First-principles data

[MACE-MPA-0 (machine-learned potential)] Co1 Fe2 Ni9 in Cmmm, No. 65: frequency of the lowest Γ-point optical mode (negative values denote imaginary frequencies) = 115.4 cm-1
[PBE+D3(BJ)] Hf1 S1 Se1 in P3m1, No. 156, biaxial ε∥ = +0.5%, (0001) plane: frequency of the lowest Γ-point optical mode (negative values denote imaginary frequencies) = 111.7 cm-1
[DFT (LDA)] Pb3S2Se in I4/mmm, +1% biaxial strain in the (001) plane: frequency of the lowest Γ-point optical mode (negative values denote imaginary frequencies) = -60.48 cm-1
[DFT-PBEsol] As1 Ba1 Li1 in P-6m2, No. 187, biaxial ε∥ = +2.4%, (0001) plane: frequency of the lowest Γ-point optical mode (negative values denote imaginary frequencies) = 71.10 cm-1
[DFT-PBE] β-trisilicon tetranitride: frequency of the lowest Γ-point optical mode (negative values denote imaginary frequencies) = 176.6 cm-1, average ε∞ = 4.281; vs experimental value: electronic permittivity 4
[MACE-MPA-0 (machine-learned potential)] Fe3 Mn2 Ni4 Pt1 in P4mm, No. 99: frequency of the lowest Γ-point optical mode (negative values denote imaginary frequencies) = 56.75 cm-1
[DFT-PBEsol] Al3 As2 P1 in P3m1, No. 156, in the Ga3PAs2 lattice: frequency of the lowest Γ-point optical mode (negative values denote imaginary frequencies) = 63.83 cm-1
[GFN1-xTB (tight binding)] S1 Se1 W1, nanosheet, +3% in-plane uniaxial strain perpendicular to the shortest lattice vector: frequency of the lowest Γ-point optical mode (negative values denote imaginary frequencies) = 95.33 cm-1
[vdW-DF-C09] manganous bromide in P42/mnm, No. 136 (remark: not the ground state): frequency of the lowest Γ-point optical mode (negative values denote imaginary frequencies) = -36.57 cm-1
[DFT-PBE] Cd1 Ge1 Na2 in F-43m, No. 216: frequency of the lowest Γ-point optical mode (negative values denote imaginary frequencies) = 98.75 cm-1
[PET-MAD-S 1.6 (machine-learned potential)] In2 P1 Sb1 in Pmn21, No. 31: frequency of the lowest Γ-point optical mode (negative values denote imaginary frequencies) = 42.55 cm-1
[SevenNet-l3i5 (machine-learned potential)] L12 Co3Pt, P = 15 GPa: frequency of the lowest Γ-point optical mode (negative values denote imaginary frequencies) = 36.58 cm-1
[PET-MAD-S 1.6+D3(BJ) (machine-learned potential)] hexagonal InGaO3: frequency of the lowest Γ-point optical mode (negative values denote imaginary frequencies) = 88.79 cm-1
[SevenNet-l3i5 (machine-learned potential)] Co3 Cu5 in P-6m2, No. 187: frequency of the lowest Γ-point optical mode (negative values denote imaginary frequencies) = -85.83 cm-1
[CHGNet 0.3.0+D3(BJ) (machine-learned potential)] gallium(III) antimonide, biaxial ε∥ = -4.5%, (111) plane: frequency of the lowest Γ-point optical mode (negative values denote imaginary frequencies) = 132.4 cm-1
[SevenNet-l3i5 (machine-learned potential)] Hg4 Se3 Te1 in P3m1, No. 156: frequency of the lowest Γ-point optical mode (negative values denote imaginary frequencies) = 16.54 cm-1
[rVV10] Pb3BrI5 in P3m1: frequency of the lowest Γ-point optical mode (negative values denote imaginary frequencies) = 15.11 cm-1
[SevenNet-0 (machine-learned potential)] MnHgSeTe in P3m1 (remark: not the ground state): frequency of the lowest Γ-point optical mode (negative values denote imaginary frequencies) = 27.14 cm-1
[PET-OMat-S (machine-learned potential)] Al1 In1 N2 in P4/mmm, No. 123: frequency of the lowest Γ-point optical mode (negative values denote imaginary frequencies) = -177.5 cm-1
[SevenNet-0 (machine-learned potential)] Co1 Si4 W1 in P4/mmm, No. 123: frequency of the lowest Γ-point optical mode (negative values denote imaginary frequencies) = 135.0 cm-1
[PET-OMAD-S (machine-learned potential)] Al4 In1 P5 in R3m, No. 160: frequency of the lowest Γ-point optical mode (negative values denote imaginary frequencies) = 47.83 cm-1
[PET-MAD-S 1.6 (machine-learned potential)] K2TaNbO6 in Pm, -1.5% biaxial strain in the (001) plane: frequency of the lowest Γ-point optical mode (negative values denote imaginary frequencies) = 74.83 cm-1
[PET-OMAD-S (machine-learned potential)] Cd2 Hg1 S3 in P3m1, No. 156, +2% equibiaxial strain in (0001), other strain components zero: frequency of the lowest Γ-point optical mode (negative values denote imaginary frequencies) = 27.88 cm-1
[DFT-PBEsol] Ge3 O8 Si1 in R-3, No. 148, biaxial ε∥ = +1.2%, (0001) plane: frequency of the lowest Γ-point optical mode (negative values denote imaginary frequencies) = 176.9 cm-1, average ε∞ = 5.325, mean long-wavelength refractive index = 2.308